When Sc2Mn3RhSi4 in P-4m2 is calculated with r2SCAN, the net magnetic moment is 0.14 μB/atom. When ScHf in P-6m2 is calculated with PBEsol, the bulk modulus is 84 GPa. We ran r2SCAN on the PdAg3 (112) surface in I4/mmm and found that its work function is 4.51 eV. We ran r2SCAN on the BaLa2ZnS5 (101) surface in I4/mcm and found that its surface energy is 0.70 J/m2. We ran r2SCAN on Cu12RuO4(PO4)3 in Cm and found that its volume is 11.4 Å³/atom. When YPt8 in I4/mmm is calculated with r2SCAN, the elongation of the equilibrium shape is 1.01, the flatness of the equilibrium shape is 1, the share of the equilibrium shape on its main form of face is 46.7 %, the mean surface energy of the equilibrium shape is 1.66 J/m², the formation energy of a 5 nm particle is -0.231 eV per atom and the sphericity of the equilibrium shape is 0.94. We ran r2SCAN on Th31Zr in Pm-3m and found that its formation energy is 0.01 eV/atom. When Y5HfN6 in C2/m is calculated with r2SCAN, the density is 6.99 g/cm³, the energy above competing phases is -13 meV/atom, the cohesive energy is 6.63 eV/atom and the states at Fermi level is 0.12 per eV per atom. When CO2 (carbon dioxide) in P42/mnm is calculated with CCSD(T) on pairs of molecules (with Hartree-Fock, MP2 and D4 for the rest), the lattice energy by CCSD(T) is 26.9 kJ/mol. When stannite CuZn2GaSe4 is calculated with HSE06, the calculated least direct gap is 1.86 eV. We ran r2SCAN+rVV10 on Zr6FeAl2 in P-62m and found that its volume is 20.1 Å³/atom. Experimentally, it has a volume of 20.29 Å³/atom (diffraction). When spinel MgGa2O4 in Fd-3m is calculated with HSE06, the calculated least direct gap is 5.11 eV and the calculated band gap with spin-orbit coupling is 5.10 eV.